DFT results

delafossite CoPdO2 (R-3m)
functional: HSE06
theoretical band gap: 0.00 eV
observed: band gap = 0 eV (delafossite, metallic, no gap)

In₂STe₂ (Cc, no. 9)
functional: HSE06
theoretical band gap: 2.00 eV

LiTiRhGe (F4̄3m, no. 216)
functional: WC
theoretical band gap: 1.08 eV

AgTaCl₆ (R3̄, no. 148), at 1 gigapascals
functional: r2SCAN
theoretical band gap: 2.19 eV

SrPd3Au2 (P6/mmm)
functional: HISS
theoretical band gap: 0.00 eV

HfS (I41md), -2% biaxial strain in the (001) plane
functional: r2SCAN+SOC
theoretical band gap: 0.00 eV

monoclinic HfO₂ (P2₁/c, no. 14), ε_biax = +1% in the (010) plane
functional: PBEsol
theoretical band gap: 3.97 eV
observed: unstrained HfO2 (P21/c): band gap = 5.9 eV

chalcopyrite LiInTe₂, biaxially strained by +2.4% in the (110) plane, cell otherwise fixed
functional: HSE06
theoretical band gap: 2.13 eV
observed: unstrained LiInTe2 (chalcopyrite, I-42d): band gap = 1.46 eV

MoNbCu3Al3 (P4mm)
functional: BEEF-vdW
theoretical band gap: 0.00 eV

Na2MgSiTe4 (I-42m)
functional: HSE06
theoretical band gap: 1.50 eV

Cd₂HgZnS₄ (R3m, no. 160), uniaxial [11̄00] strain of +3%, laterally clamped
functional: HSE06
theoretical band gap: 1.48 eV

RbPBr₆ (C2/m, no. 12), ε_biax = +3% in the (001) plane
functional: HSE06
theoretical band gap: 1.59 eV

1T-TiSe₂, uniaxially strained by +1.2% along [112̄0]
functional: LDA
theoretical band gap: 0.00 eV
observed: unstrained TiSe2 (1T, normal state (1x1x1), P-3m1): band gap = 0.07 eV (300 K, earlier equilibrium experiments)

Ag₂CdI₄ (P4̄2m, no. 111)
functional: LDA (VWN)
theoretical band gap: 1.50 eV

zinc blende CdS
functional: GW (G0W0@PBEsol)
theoretical band gap: 1.86 eV
observed: band gap = 2.4 eV (zincblende, 300 K, direct)

elpasolite-type Cs₂NaAlF₆, biaxially strained by +2% in the (001) plane, cell otherwise fixed
functional: DD-r2SCANH
theoretical band gap: 12.26 eV

Be₂HgZnSe₄ (Cm, no. 8)
functional: GLLB-SC
theoretical band gap: 2.03 eV

ZrTi₂InC (P4/mmm, no. 123)
functional: r2SCAN
theoretical band gap: 0.00 eV

InAlWO6 (P-31c), +1% biaxial strain in the (0001) plane
functional: PBEsol
theoretical band gap: 2.49 eV

MgRuSn (Pmmm, no. 47)
functional: HISS
theoretical band gap: 0.00 eV

TaAu₂Cu (P4/mmm, no. 123)
functional: r2SCAN+SOC
theoretical band gap: 0.00 eV

Sr₃Ag₂Mg₂P₄ (P3̄m1, no. 164), biaxially strained by +2% in the (101̄0) plane, cell otherwise fixed
functional: CAM-B3LYP
theoretical band gap: 3.35 eV

KTlCu₄Nb₂S₈ (Pm, no. 6), biaxially strained by +2% in the (100) plane, cell otherwise fixed
functional: DD-RSH-CAM+SOC
theoretical band gap: 3.14 eV

alpha-Si₃N₄, ε_biax = +4.5% in the (112̄0) plane
functional: HSE06
theoretical band gap: 5.84 eV
observed: unstrained Si3N4 (P31c): optical gap = 5.6 eV (powder, diffuse reflectance edge)

La₂Zn₂Sn (Immm, no. 71)
functional: r2SCAN
theoretical band gap: 0.00 eV

VPt (P4/mmm), +4.5% biaxial strain in the (100) plane, other dimensions held
functional: PBEsol+SOC
theoretical band gap: 0.00 eV

ordered Ga₀.₇₅Al₀.₂₅P (P4̄m2, no. 115), ε_biax = -0.75% in the (001) plane
functional: HSE06
theoretical band gap: 2.23 eV

Rh₈CoNi (P2/m, no. 10)
functional: HSE06
theoretical band gap: 0.00 eV

CaRu₂As₂ (I4/mmm, no. 139)
functional: MS-B86bl
theoretical band gap: 0.00 eV

Ga4N2PAs (R3m)
functional: PBEsol
theoretical band gap: 0.00 eV

LiSe8 (P-1)
functional: HISS
theoretical band gap: 0.00 eV

In₇P₃AsSb₃ (R3m, no. 160)
functional: HSE06
theoretical band gap: 0.00 eV